At the a search for surface states (r²SCAN+rVV10) level, monoclinic AgCuMgSiTe4 in Pc, No. 7 shows a theoretical band gap of the surface at the semilocal level of 1.17 eV. According to DFT-r2SCAN, monoclinic Co2OsGe4Te2 in P21/c, No. 14 has a bulk modulus of 111 GPa. At the r²SCAN+rVV10 level, an interstitial hydrogen atom (H_{i}) in tetragonal terbium yttrium antimonide TbYSb2 in P4/mmm, No. 123 (remark: 4f moments left out) shows a change in total cell magnetisation on addition of one hydrogen atom of 0.00 Bohr magnetons. According to DFT-HSE06, orthorhombic cerium thorium oxide CeThO4 in Cmmm, No. 65 has a theoretical energy band gap of 3.88 eV. According to DFT-r2SCAN, the trigonal LaSiAsO6 (20-21) surface in P312, No. 149 has a specific surface energy of 1.13 J m-2. According to a Pourbaix diagram (r²SCAN, with tabulated energies of ions and oxides), triclinic cesium titanium oxide Cs18Ti4O17 in P-1, No. 2 (pH: 7) has a Gibbs free energy relative to the stable Pourbaix phases at 1.23 V and pH 7 of 0.87 eV per atom, an atomic fraction lost to dissolution or gas evolution at pH 7 and 1.23 V (excluding O and H) of 82 % and a Pilling–Bedworth ratio for the O-containing solids formed at pH 7 and 1.23 V of 0.1. According to DFT-r2SCAN, the tetragonal Sc-Ag compound ScAg3 (100) surface in I4/mmm, No. 139 has a workfunction of 3.87 eV. At the DFT-r2SCAN level, the trigonal cobalt gallium germanide Co8Ga7Ge5 (0001) surface in P3m1, No. 156 (slab: large) shows a C adsorption energy (r2SCAN) of 3.34 eV, an E_ads of CH3 (r2SCAN) of 0.62 eV and an E_ads(C) − E_ads(CH3) (r²SCAN) of 2.71 eV. According to r²SCAN+rVV10, triclinic GeSiS3 in P1, No. 1 has a ρ_calc of 2.69 g/cc, an energy relative to competing phases of 44 meV per atom and a crystal binding energy relative to isolated atoms of 4.14 eV per atom. Experiment gives BaZrO3 (Pm-3m) a volume of 14.73 Å³/atom (diffraction). According to DFT-r2SCAN, tetragonal barium zirconium oxide BaZrO3 in I4/mcm, No. 140 has a volume per atom of 14.9 Å³ per atom. According to DFT-r2SCAN, the triclinic sodium calcium molybdenum selenide Na2CaMo6Se8 (-111) surface in P1, No. 1 has a specific surface energy of 0.43 J m-2. At the DFT-r2SCAN level, rhombohedral ordered CaHf0.5Ti0.5O3 in R-3, No. 148 shows a total magnetic moment per atom of 0.00 μ_B/atom. At the DFT-r2SCAN level, a neutral vacancy on the oxygen sublattice (V_{O}) in trigonal neodymium protactinium oxide NdPa2O6 in P-3m1, No. 164 (O-rich) shows a formation energy of 6.14 eV. According to DFT-r2SCAN, the orthorhombic ZnIn2GeN4 (110) surface in Pmn21, No. 31 (remark: on (110), with the saddle 1.38 eV below the gas) has an activation energy for H2O dissociation from the gas phase (this run's DFT functional) of 0.00 eV. At the DFT-r2SCAN level, tetragonal HfZrBeGe3Se in P4/nmm, No. 129 shows an elastic shear modulus of 79 GPa and a Young's modulus (Y) of 193 GPa. According to r²SCAN+rVV10, triclinic potassium tungsten sulfide KWS3 in P-1, No. 2 (nonmagnetic calculation) has an E_form of -0.97 eV per atom.